First-principles data

[HSEsol+SOC] Tl₃ClBr₂ (space group P3̄m1, no. 164): elastic constant C33 = 25.34 GPa, elastic constant C44 = 14.04 GPa, Poisson's ratio (Hill average) = 0.349, longitudinal speed of sound in a polycrystal = 2.184 km/s, transverse speed of sound in a polycrystal = 1.052 km/s, elastic Debye temperature = 108.4 K
[HSE06 hybrid DFT] Pb3STeSe (space group C2/m), +2.4% biaxial strain in the (100) plane, other dimensions held: theoretical band gap = 0.92 eV
[DFT (PBEsol)] MgCo₆GaC₂ (space group Fm3̄m, no. 225), -1.5% strain applied along the [111] axis: lattice constant a = 7.398 Å, density = 7.740 g/cm³, mean distance to the nearest neighbour = 1.999 Å, shortest distance from Co to its first shell of neighbours = 1.849 Å, longest distance from Co to its first shell of neighbours = 1.850 Å, mean transverse strain = 0.492 %
[DFT-LDA] ordered Mg₀.₈Zn₀.₂Se (space group R3̄m, no. 166): mean electron mass = 0.26 m_e
[r2SCAN meta-GGA] ScHfP (space group P4/nmm): bulk modulus = 118 GPa
[rVV10] ordered Ta₀.₂₅Nb₀.₇₅Fe₂ (space group R3m, no. 160), ISPIN = 1: volume = 13.0 Å³/atom
[rVV10] C₄H₁₆B₅NO₁₁ (space group P1, no. 1) (remark: doubtful: the cell isn't fully relaxed): volume = 9.3 Å³/atom; vs observed: volume = 9.50 Å³/atom (120 K, diffraction)
[r²SCAN+rVV10] C22H14N2 (space group P21/c), at 4 GPa: mean electron mass = 1.17 m_e